Calculated properties

According to PBEsol, spinel CdY₂S₄ (space group Fd-3m, cubic) (-1.5% biaxial strain parallel to (001)) (remark: doubtful) has a one-third of the trace of the high-frequency dielectric tensor of 6.500 and an isotropically averaged refractive index n(λ → ∞) of 2.550.
Measurements on unstrained Si3N4 (P63/m) find an electronic permittivity of 4. According to PBE+D3(BJ), β-silicon nitride (+3.6% biaxial strain parallel to (0001)) has a one-third of the trace of the high-frequency dielectric tensor of 4.370.